[Stillinger-Weber (force field)] Cd2Hg2SeTe3 [R3m, rhombohedral], under biaxial strain of +1.5% in the (0001) plane: volume = 32.9 Å³ per atom
[rigid-ion Morse (force field)] LiScMn2O4 [Pmmm, orthorhombic] (remark: doubtful: it relaxed to a cell whose proportions differ from the given one's by over 8%): volume = 11.6 Å³ per atom
[GFN1-xTB (tight binding)] SnSi2Ge3 [P3m1, trigonal], uniaxial [1-100] strain of +0.8%: volume = 24.8 Å³ per atom
[rSCAN] H4CoO2Cl2 [C2/m]: volume = 11.8 Å³ per atom [experimental value: volume = 12.02 Å³/atom (5 K, diffraction)]
[LDA] CdZnAsBr [R3m]: volume = 27.3 Å³ per atom
[GFN1-xTB (tight binding)] SnGeC14 [P-4m2], at 8 GPa: volume = 7.2 Å³ per atom
[PET-OMAD-S (machine-learned potential)] Mg2YCP [P4mm, tetragonal]: volume = 17.8 Å³ per atom
[PBEsol] Ta4O5S5 [P-1, triclinic]: volume = 23.3 Å³ per atom
[GFN1-xTB (tight binding)] Ga3Al5As8 [P3m1], P3m1 order with 38% unlike pairs: volume = 22.5 Å³ per atom
[MACE-MPA-0+D3(BJ) (machine-learned potential)] BaPbZr2O6 [Cm, monoclinic] (remark: doubtful): volume = 15.1 Å³ per atom
[PBE] K2Sn2AsSb [P3m1], +2% uniaxial strain along [1-100]: volume = 35.6 Å³ per atom
[MEAM (force field)] Fe3CoNi8 [Pmmm, orthorhombic]: volume = 11.2 Å³ per atom